Within PBE, GeO7Sc2Si in Cm (remark: doubtful) is found to have a hole mass (harmonic mean over directions) of 3.106 m_e.
Nb at the Ti position (3-fold site) in Al2C4Ti3W3 in P-3m1 (1-in-12 replacement) was studied in PBE, where its lattice constant a equals 3.026 Å, its lattice constant c equals 18.80 Å, its mean distance from the doped site to its 3 nearest neighbours equals 2.142 Å and its change in volume per atom equals 0.263 %.
Within PBE, the (11-20) surface plane of ordered In0.5Al0.5As0.5Sb0.5 in P3m1 (thickness t = 10.8 Å) is found to have a surface energy of 0.4 J/m².
Within LDA, CoCuNi in P3m1 is found to have a lattice constant a of 2.435 Å and a lattice constant c of 6.026 Å.
Within LDA, P at the C position in 3C-CSi (1-in-16 replacement) (remark: doubtful: it includes the strain energy of another functional's geometry) is found to have a substitution energy of 1.9 eV.
An ultrathin sheet of STeW was studied in PBE (remark: doubtful), where its electron affinity equals 3.1 eV.
Within PBEsol, NiPdSi2 in Pmn2_1 is found to have a density of states within about 0.2 eV of the Fermi level of 0.248 states/eV per atom.
Bi at the Mo position (site 3 of 3) in ordered W0.25Mo0.75S1.5Se0.5 in Cm (1-in-6 replacement) was studied in PBE+D3(BJ), where its substitution energy equals 6.1 eV.
N substituting for C (next to 6 Nb) in HfNbAlC in P-3m1 (1 in 8) was studied in PBE, where its density of states within about 0.4 eV of the Fermi level equals 0.359 states/eV per atom.
Within PBEsol, the (010) surface plane of NbO4V in P2_1/c (thickness t = 9.4 Å) is found to have a work function of 5.3 eV.
The (001) surface plane of BrNaO3 in P2_13 (thickness t = 13.3 Å) was studied in HSE06@PBE, where its theoretical band gap equals 6.2 eV. Measurements on bulk BrNaO3 (P213) find an optical gap of 4.85 eV (single crystal, fundamental absorption, indirect transitions, optical absorption).
Within PBE+D3, ordered Sn0.5Ge0.5S2 in P2/m (remark: doubtful) is found to have a hole mass (harmonic mean over directions) of 0.790 m_e.
In3SSe2 in Cm was studied in PET-OMat-S (machine-learned potential) (remark: doubtful: it includes the strain energy of another functional's geometry), where its energy of formation equals -0.5 eV per atom.
Within PBE, a neutral Si vacancy (site 4 of 5) in ordered Ge0.375Si0.625 in P3m1 (supercell of 32 atoms) is found to have a mean outward shift of the defect site's first shell of neighbours of 0.405 Å and a largest shift of a host atom of 0.704 Å.
The (11-20) surface plane of As2CoNiSi2 in R3m (thickness t = 8.2 Å) was studied in PBE, where its density of states within about 0.2 eV of the Fermi level equals 0.423 states/eV per atom.
Within PBEsol, the (110) surface plane of CuW in Cmme (thickness t = 10.2 Å) is found to have a work function of 4.5 eV.
Within r²SCAN, Cl at the C position (next to 4 Hf and 2 Ta) in C5Hf4Ta in I4/m (with 20% chlorine) is found to have a density of states within about 0.4 eV of the Fermi level of 0.365 states/eV per atom.
Within PBEsol, the (001) surface of MnS2 in Pa-3 (5.4 Å film) is found to have a work function of 4.7 eV.
Within r²SCAN, the (100) surface plane of HInO2 in Pmn2_1 (thickness t = 9.9 Å) is found to have an ionization potential of 6.8 eV.
Within HSE06@PBE, an ultrathin sheet of 1T-S2Sn (2 layers thick) is found to have an ionization potential of 7.3 eV. In experiments on S2Sn (P-3m1), the ionisation energy is 6.54 eV.
Within LDA, Zn at the Al position in ordered Ga0.75Al0.25As in Pmm2 (1-in-4 replacement) (remark: doubtful: it includes the strain energy of another functional's geometry) is found to have a substitution energy of 1.0 eV.
α-CdO4S in Pmn2_1 was studied in PBE, where its volume equals 13 Å³ per atom. In the lab, CdO4S (Pmn21) shows a volume of 12.12 Å³/atom (diffraction).
Within SevenNet-l3i5 (machine-learned potential), the (10-10) surface plane of MgTe in P6_3mc (thickness t = 8.0 Å) is found to have a surface energy of 0.3 J/m².
Within LAK, LiNa2 in P-3m1 (remark: doubtful: it includes the strain energy of another functional's geometry) is found to have an energy of mixing from Li and Na in the Im-3m structure of 37.72 meV/atom.
Within PBE, neutral antisite Ge on the Si sublattice (site 2 of 4) in ordered Ge0.5Si2Sn0.5C2 in P3m1 (supercell of 30 atoms) is found to have a mean outward shift of the defect site's first shell of neighbours of 0.086 Å and a largest shift of a host atom of 0.091 Å.
Within WC, a sheet of WMoTe4 in Pmma (1 layer) is found to have an ionization potential of 4.8 eV.
Neutral antisite Al on the Au sublattice in delafossite AlAuO2 in R-3m (28-atom cell, μ_i = μ_i(pure element)) was studied in RPBE (remark: doubtful: it includes the strain energy of another functional's geometry), where its defect formation energy equals -2.1 eV.
Within PBE, the (11-20) surface plane of HfO3Pd in R-3 (thickness t = 8.2 Å) (remark: doubtful: the cells may differ in a second way, such as a distortion that only some of them made, so their differences needn't come from the stated change) is found to have a mean distance to the nearest neighbour of 2.016 Å and a shortest distance between two atoms of 1.907 Å.
Within PBE, lacunar spinel GaS8V4 in F-43m is found to have a spin polarisation near the Fermi level of -28.37 % and a largest spin moment on one atom of 1.168 μB. As measured, GaS8V4 (R3m) has an ordered moment of 0.3 μB (for V, the larger of two sites' moments, at 1.5 K, by neutron diffraction, on a powder).
Within PBEsol, Zn at the Ga position in ordered In0.5Ga0.5As0.5Sb0.5 in R3m (with 25% zinc and +1.5% equibiaxial strain parallel to (0001) in the ordered crystal's frame) is found to have a density of states within about 0.4 eV of the Fermi level of 0.200 states/eV per atom.
Within MACE-MPA-0+D3(BJ) (machine-learned potential), neutral antisite Se on the W sublattice in ordered W0.5Mo0.5Se2 in P-3m1 (36-atom cell, μ_i = μ_i(pure element)) is found to have a defect formation energy of 3.9 eV.
Within PBEsol, the (11-20) surface plane of AlNb2 in P6_3/mmc (thickness t = 7.0 Å) is found to have a work function of 4.6 eV.